{"formula": "NaAuTe", "sg": "F-43m", "xc": "AM05", "mean atomic volume [Å3/atom]": 25.9, "measured": "NaAuTe (P63/mmc): volume 25.54 Å³/atom (diffraction)"}
{"formula": "orthorhombic Cu3Ni3Sn2", "sg": "Fmmm", "case": "(100) in-plane biaxial strain of +3%", "xc": "OFR2", "density of states within about 0.2 eV of the Fermi energy [states/eV per atom]": 0.574}
{"formula": "hexagonal HfS", "sg": "P63/mmc", "case": "using the TiS cell parameters", "xc": "HSE06", "density of states within about 0.2 eV of the Fermi energy [states/eV per atom]": 0.286, "average Fermi velocity [10⁵ m/s]": 5.177}
{"formula": "tetragonal Hf3Zn2Sn", "sg": "P4/mmm", "xc": "PET-OMat-S (machine-learned potential)", "bulk modulus B [GPa]": 102}
{"formula": "trigonal InB2P2Sb", "sg": "P3m1", "xc": "PET-OMat-S (machine-learned potential)", "mean atomic volume [Å3/atom]": 18.4}
{"formula": "Si5C4Ge", "sg": "I-4", "xc": "PBEsol", "remark": "doubtful", "average electron effective mass [m_e]": 0.24}
{"formula": "La2YTi", "sg": "Pmmm", "case": "on the lattice of La2YSc", "xc": "HSE06", "remark": "doubtful", "average Fermi velocity [10⁵ m/s]": 5.521}
{"formula": "tetragonal ordered Sn0.125Ge0.875", "sg": "I-42m", "xc": "PBEsol", "minimum optical phonon frequency ω_min at the Γ point (imaginary modes negative) [cm^-1]": 63.05}
{"formula": "Sc2In3AlN6", "sg": "Cmmm", "xc": "PBEsol", "ΔEf [eV atom⁻¹]": -0.71}
{"formula": "orthorhombic TiIrRhPt", "sg": "Pmmm", "case": "uniaxial strain ∥ [100]: -3%", "xc": "HSE06", "mean atomic volume [Å3/atom]": 14.0}
{"formula": "orthorhombic Ra2PdO3", "sg": "Immm", "xc": "PBEsol", "density of states within about 0.4 eV of the Fermi energy [states/eV per atom]": 0.223}
{"formula": "Ag2O3", "sg": "Fdd2", "case": "-1% biaxial strain in the (100) plane", "xc": "optB88-vdW", "remark": "doubtful: it relaxed to a cell whose proportions differ from the given one's by over 8%", "mean atomic volume [Å3/atom]": 12.6, "measured": "unstrained Ag2O3 (Fdd2): volume 12.36 Å³/atom (diffraction)"}
{"formula": "orthorhombic ordered Ca0.25Sr0.75S", "sg": "Cmmm", "xc": "HSE06", "minimum optical phonon frequency ω_min at the Γ point (imaginary modes negative) [cm^-1]": 90.67}
{"formula": "tetragonal Rb2NaLiTe2", "sg": "P-4m2", "xc": "SevenNet-l3i5 (machine-learned potential)", "bulk modulus B [GPa]": 15}
{"formula": "monoclinic InGaSTe", "sg": "Pm", "xc": "TASK", "average electron effective mass [m_e]": 0.31}
{"formula": "tetragonal BeZnGe2As4", "sg": "I-4", "xc": "r2SCAN", "mean atomic volume [Å3/atom]": 21.1}